Calculated properties

We ran PBE+D4 on a 2D slab of beta-indium(II) selenide (2 layers) and found that its computed smallest direct gap is 1.113 eV. Experiment gives bulk InSe (P63/mmc) a band gap of 1.34 eV (single crystal, 17 K, optical absorption edge).
When WMoSSe3 (space group Cm) is calculated with PBE+D3(BJ), the computed smallest direct gap is 1.270 eV.
We ran PBE0@PBE on hexagonal zinc telluride (space group P63mc) and found that its computed smallest direct gap is 2.965 eV. Measurements on ZnTe (P63mc) find a band gap of 2.3 eV (nanostructure, micro-photoluminescence of single nanowires at room temperature).
We ran DFT (LDA) on a 2D slab of ScAgBr4 (space group P2/m) (1 layer) and found that its computed smallest direct gap is 1.234 eV.